We ran r2SCAN on ordered Hf0.5Zr0.25Ti0.25Si (space group Pm) and found that its volume is 17 Å3/atom. When Re3Mn3In2C2 (space group P-4m2) is calculated with PBEsol (remark: not the ground state), the volume is 13 Å3/atom. We ran PBE on BaPbHf2O6 (space group Amm2) and found that its volume is 15 Å3/atom. When Ni3Cu (space group I4/mmm) is calculated with PBE, the volume is 11 Å3/atom. When Si2CGe (space group R3m) is calculated with SevenNet-l3i5 (machine-learned potential), the volume is 16 Å3/atom. We ran PBEsol on CsLaMoO5 (space group P4/nmm) and found that its volume is 19 Å3/atom. We ran PBEsol on ordered Mg0.5Hg0.5Ac2Ge (space group R-3m) and found that its volume is 30 Å3/atom. In experiments on unstrained AgCrS2 (R3m), the volume is 18.11 Å³/atom (diffraction). We ran MACE-MPA-0 (machine-learned potential) on AgCrS2 (space group C2/m) (+2.4% biaxial strain parallel to (001)) and found that its volume is 20 Å3/atom. We ran PET-OMAD-S (machine-learned potential) on YSc6AlN8 (space group C2/m) (uniaxial strain ε = -0.8% along [001]) and found that its volume is 11 Å3/atom. When RuCoSnAl (space group P4mm) (-2% biaxial strain parallel to (001)) is calculated with PBE, the volume is 14 Å3/atom. When Co4AgCu3 (space group I4/mmm) (uniaxial strain ε = +1.6% along [001]) is calculated with PBE, the volume is 12 Å3/atom. When HfWC (space group P3m1) is calculated with r2SCAN, the volume is 14 Å3/atom. We ran LDA on Al3Ga3WO12 (space group R3) and found that its volume is 9 Å3/atom. When unstrained GeTe (Fm-3m) is measured, the volume is 27.27 Å³/atom (diffraction). When orthorhombic GeTe (-1% biaxial strain parallel to (001)) is calculated with r2SCAN+rVV10, the volume is 26 Å3/atom. We ran PBE on InGaAlSb3 (space group P3m1) and found that its volume is 32 Å3/atom. When SnCdSSe (space group R3m) is calculated with PET-OMAD-S (machine-learned potential), the volume is 23 Å3/atom.